1. WPd2 (Immm), +3% (001) biaxial strain: HSEsol theoretical bandgap energy 0.00 eV
2. rock-salt ZrN (Fm-3m), -1.2% uniaxial strain along [001]: PBEsol theoretical bandgap energy 0.00 eV [expt.: unstrained ZrN (Fm-3m): band gap = 0 eV (a metal, no gap)]
3. PbCl3 (Fm-3m): HISS theoretical bandgap energy 1.25 eV
4. ZrIr2SSe5 (Cm): optPBE-vdW theoretical bandgap energy 0.00 eV